DFT results

crystal & space group & case & functional & volume [Å^3/atom] & measured \\
\hline
Ba$_{2}$BeN$_{2}$ & I4/mmm, No. 139 & - & LDA & 19 & - \\
Ca$_{4}$Rh$_{2}$NiPdZn$_{2}$ & Cm, No. 8 & - & HSE06 & 20 & - \\
TlBiS2 & R-3m & at 1 GPa & PET-OMat-S (machine-learned potential) & 27 & TlBiS2 (R-3m) at ambient pressure: volume 26.59 Å³/atom (295 K, diffraction) \\
AgCuIn2Te4 & I-4 & at 4 GPa & LDA & 29 & - \\